Task: estimate the SevenNet-l3i5 (machine-learned potential) result for NaYGe2O6 [P4/mmm].
Answer: bulk modulus B_0 176 GPa

Q: What does PBE give for orthorhombic Sn8AuCu [C222, No. 21]?
A: The density ρ is 7.873 g/cc, the average nearest-neighbor distance is 2.822 Å, the lattice parameter along the a axis is 6.551 Å, the cell parameter along the b axis is 11.83 Å, the c is 6.586 Å and the Cu-site bond length averaged over the 8 nearest neighbours is 2.812 Å.

Task: estimate the PET-OMAD-S (machine-learned potential) result for orthorhombic GaTlSeTe [Fmmm, No. 69] (uniaxial ε_[100] = +1.6%, ε_⊥ = 0).
Answer: energy difference ΔE with respect to the unstrained lattice 1.589 meV/atom and σ (uniaxial, tension positive) 1.145 GPa

Task: estimate the HSE06@PBE result for trigonal ordered GaSe0.875S0.125 [P3m1, No. 156] ((0001) in-plane biaxial strain of -2.4%).
Answer: calculated VBM–CBM gap 1.93 eV

Task: estimate the r²SCAN+SOC result for cubic ordered Sn0.5Ge0.5 [F-43m, No. 216] (remark: doubtful: it includes the strain energy of another functional's geometry).
Answer: total energy with respect to the Imm2 structure -42.41 meV/atom

Q: What does PBE give for tetragonal SnCs2ClI5 [I4mm, No. 107] (remark: doubtful)?
A: The m_h* (harmonic average over directions) is 0.974 m_0.

Q: What does revTPSS give for tetragonal ZrGeO4 [I-4m2, No. 119] (remark: doubtful: it includes the strain energy of another functional's geometry)?
A: The heat of formation is -2.45 eV/atom.

In the lab, ZnIn2Te4 (I-4) at ambient pressure shows a smallest direct gap of 1.87 eV (reflectivity).
Q: What does HSE06@PBE give for ZnIn2Te4 [I-4] (at 6 GPa)?
A: The calculated lowest direct band-gap energy E_dir is 1.184 eV.

Task: estimate the r2SCAN result for Hf5NbN6 [C2/m].
Answer: density ρ 12.99 g/cc, average nearest-neighbor distance 2.221 Å, lattice parameter along the a axis 5.521 Å, cell parameter along the b axis 9.551 Å, c 5.488 Å and β angle of the conventional unit cell 109.2 deg

Experimentally, FeCu2GeS4 (tetragonal, I-42m) has a density of 4.25 g/cm³ (experimental density).
Q: What does PBE give for orthorhombic FeCu2GeS4 [Fmm2, No. 42]?
A: The lattice parameter along the a axis is 7.526 Å, the cell parameter along the b axis is 7.527 Å, the c is 10.59 Å, the density ρ is 4.248 g/cc, the average nearest-neighbor distance is 2.298 Å and the minimum first-shell distance around Fe is 2.297 Å.

Q: What does SCAN give for monoclinic VTaSe5 [Pm, No. 6] (at a pressure of 4 GPa)?
A: The calculated VBM–CBM gap is 0.00 eV.

Task: estimate the LDA result for rhombohedral Nb3Ti4ZrN8 [R3m, No. 160].
Answer: lattice parameter along the a axis 3.024 Å, c 59.74 Å, density ρ 7.091 g/cc, average nearest-neighbor distance 2.123 Å, minimum first-shell distance around N 2.083 Å and longest N bond length in the first coordination shell 2.225 Å

Experimentally, AlFeCo2 (Fm-3m) has a saturation moment per atom of 1.35 μB (polycrystal, 4.2 K, SQUID magnetometry).
Q: What does PBEsol give for orthorhombic AlFeCo2 [Cmmm, No. 65] (Cmmm ordered phase, 67% dissimilar pairs)?
A: The magnetization M is 1.24 μB per atom.

Q: What does PET-OMAD-S (machine-learned potential) give for trigonal Ca2Mg4SbBi3 [P3m1, No. 156]?
A: The volume per atom is 29.0 A^3/atom.

Task: estimate the MACE-MPA-0 (machine-learned potential) result for a sheet of Ti3S5Te.
Answer: heat of formation -1.21 eV/atom

Task: estimate the PBE+D4 result for monoclinic Al3GaZn2O8 [Cm, No. 8] ((010) in-plane biaxial strain of -4.5%).
Answer: m_e* 0.33 m_0